Simulation summary

## AlGaN2 in #156, -1% uniaxial strain parallel to [1-100]
DFT-PBE results
lowest optical-branch frequency at the BZ center (negative for an imaginary mode): 180.3 cm⁻¹
orientationally averaged electronic relative permittivity εr,∞: 5.175
mean long-wavelength refractive index: 2.275
expt.: Al0.5Ga0.5N (alloy, P63mc): electronic permittivity 4.4 (film, in the basal plane, infrared ellipsometry)

## B1 scandium mononitride, biaxially strained by +3% in the (001) plane
DFT-PBEsol results
lowest optical-branch frequency at the BZ center (negative for an imaginary mode): 199.9 cm⁻¹

## Y2GaInN4 in #8
PET-OMAD-S+D3(BJ) (machine-learned potential) results
lowest optical-branch frequency at the BZ center (negative for an imaginary mode): -150.3 cm⁻¹

## triiron aluminide in #225
DFT-PBEsol results
lowest optical-branch frequency at the BZ center (negative for an imaginary mode): 214.3 cm⁻¹

## SnO2 in P42/mnm, on the lattice of WO2
DFT-PBE results
lowest optical-branch frequency at the BZ center (negative for an imaginary mode): -84.04 cm⁻¹

## cubic LAO, biaxially strained by +1% in the (001) plane
optB86b-vdW results
lowest optical-branch frequency at the BZ center (negative for an imaginary mode): 144.6 cm⁻¹

## ZnSe in P4/nmm, +1.5% biaxial strain in the (001) plane
PET-MAD-S 1.6+D3(BJ) (machine-learned potential) results
lowest optical-branch frequency at the BZ center (negative for an imaginary mode): 81.79 cm⁻¹

## TiWAs2 in #44
PET-OMat-S (machine-learned potential) results
lowest optical-branch frequency at the BZ center (negative for an imaginary mode): 138.3 cm⁻¹